DFT results

| formula | symmetry | theory | result | experiment |
|---|---|---|---|---|
| Th$_{4}$C$_{3}$As | R-3m, no. 166 | PBEsol | shear modulus μ 65 GPa; E 167 GPa | - |
| BeLa$_{2}$B$_{2}$O$_{7}$ | P-42$_{1}$m, no. 113 | HSE06 | volume 10.8 Å^3/atom | - |
| CuCrO2 | R-3m | r2SCAN | volume 10.8 Å^3/atom | volume 10.91 Å³/atom (diffraction) |
| thiogallate-type cadmium aluminum sulfide | - | G0W0@r2SCAN (with r2SCAN's spin-orbit coupling added) | calculated minimum direct band gap (G0W0+SOC) 4.71 eV; calculated energy difference between the lowest direct and fundamental quasiparticle gaps (G₀W₀ including spin–orbit coupling) 0.04 eV | - |